First-principles data

## CsRhF6 (R-3, rhombohedral)
r2SCAN results
remark: without LO-TO splitting
highest zone-center phonon frequency: 640 cm-1

## Sc2O2BrI (P4mm)
r2SCAN+D3(BJ) results
formation energy: -3.0 eV/atom

## Na4Be4As3P (Imm2, orthorhombic)
PET-MAD-S 1.6+D3(BJ) (machine-learned potential) results
transverse speed of sound in a polycrystal: 3.652 km/s
elastic Debye temperature: 459.5 K

## Sn3MnO (Pm-3m, cubic)
MACE-MPA-0 (machine-learned potential) results
bulk modulus: 79 GPa

## Ni2CuAl3 (Cmmm, orthorhombic), under 10 GPa pressure
HISS results
volume: 11 Å³/atom

## NaClF (I4/mmm, tetragonal)
DD-r2SCANH results
computed smallest direct gap: 6.091 eV

## LuCoIn5 (P4/mmm)
HSE06 results
formation energy: -0.2 eV/atom

## V2TiSiC4 (P3m1, trigonal), +0.75% strain applied along the [0001] axis
HSE06 results
computed band gap: 0.0 eV

## Y2Ir2Cu (Immm, orthorhombic), -3% strain applied along the [010] axis
r2SCAN results
density of states within about 0.2 eV of the Fermi level: 0.610 states/eV per atom
energy relative to the unstrained cell: 7.589 meV/atom
uniaxial stress, positive in tension: -4.164 GPa

## HfAlB4 (P6/mmm), 2 + 2 superlattice
HSE06 results
computed band gap: 0.0 eV

## LaTiPt2Al (I-4m2), on the lattice of SrTiPt2Al
PBEsol results
density of states within about 0.2 eV of the Fermi level: 1.056 states/eV per atom
Drude plasma energy (mean over directions): 2.887 eV
Drude plasma energy (in the basal plane): 3.340 eV
Drude plasma energy (along c): 1.640 eV
resistivity times mean free path, ρλ (mean over directions): 17.00 10⁻¹⁶ Ω m²
resistivity times mean free path, ρλ (in the basal plane): 12.97 10⁻¹⁶ Ω m²

## beta-V2O5
rVV10 results
volume: 12 Å³/atom
experiment: V2O5 (Pmmn): volume 12.65 Å³/atom (diffraction)